Simulation summary

[r2SCAN+D3(BJ)-ATM] ZrTi₂N₃ [P3̄m1, No. 164], P dopant on a N site (P(N)) (site 2 of 4), 1 out of 24: density of electronic states g(E) within roughly 0.4 eV on either side of the Fermi level = 0.382 states/eV per atom
[mTASK] ZrRh3Zn2 [P-3m1], V substituting for Zr, 1 in 6: density of electronic states g(E) within roughly 0.4 eV on either side of the Fermi level = 0.339 states/eV per atom
[HISS] MnCo₅Ga₂ [I4/mmm, No. 139], (100) slab, film 8.0 angstroms in thickness: magnetization M = 1.57 μ_B/atom
[r2SCAN] ordered InAl₀.₅Ga₂.₅BP₅ [Cm, No. 8]: orientationally averaged effective hole mass (harmonic average) = 0.293 m₀
[HSE06] Y₂SeSTe [Imm2, No. 44]: G_VRH = 23.49 GPa, Young's modulus (Voigt–Reuss–Hill average) = 60.07 GPa, mixing energy relative to Y₂Se₂Te and Y₂S₂Te in the Immm structure = 12.20 meV/atom, ν (Hill average) = 0.278, longitudinal sound speed in the polycrystalline material = 4.150 km/s, speed of sound (shear waves, polycrystal) = 2.300 km/s
[r2SCAN+D3(BJ)] PdPt₅AlIn [Immm, No. 71]: density of electronic states g(E) within roughly 0.4 eV on either side of the Fermi level = 0.639 states/eV per atom, mixing energy relative to Pd₆AlIn and Pt₆AlIn in the Fm3̄m structure = -4.692 meV/atom
[rev-vdW-DF2] GeS (germanium monosulfide) [P6₃mc, No. 186], 2D form, 3-layer (remark: doubtful): ionisation energy = 6.33 eV [lab value: GeS (orthorhombic layered, Pnma): ionisation energy 5.74 eV (XPS)]
[PBEsol+SOC] CoNi [P6̄m2, No. 187], (112̄0) slab, film 3.7 angstroms in thickness: E_surf = 2.87 J/m²
[r2SCAN] SrZnO₂ (strontium zinc oxide) [Pnma, No. 62], (100) slab, film 11.6 angstroms in thickness: ionisation energy = 5.13 eV
[r2SCAN+SOC] NbW₂MoSe₈ [Cm, No. 8], neutral Se vacancy (V(Se)) (site 7 of 8), supercell size: 24 atoms: density of electronic states g(E) within roughly 0.4 eV on either side of the Fermi level = 0.149 states/eV per atom
[r2SCAN] MgCd₂Zn₄S₇ [Cm, No. 8], neutral Zn antisite on the Cd site (Zn(Cd)) (site 2 of 2), supercell size: 28 atoms: average outward displacement of the defect's nearest neighbors = -0.164 Å, largest host-atom relaxation distance = 0.193 Å
[TM] TlSe-type InGaSe2 [I4/mcm], (100) surface, 12.2 Å film: density of electronic states g(E) within roughly 0.2 eV on either side of the Fermi level = 0.169 states/eV per atom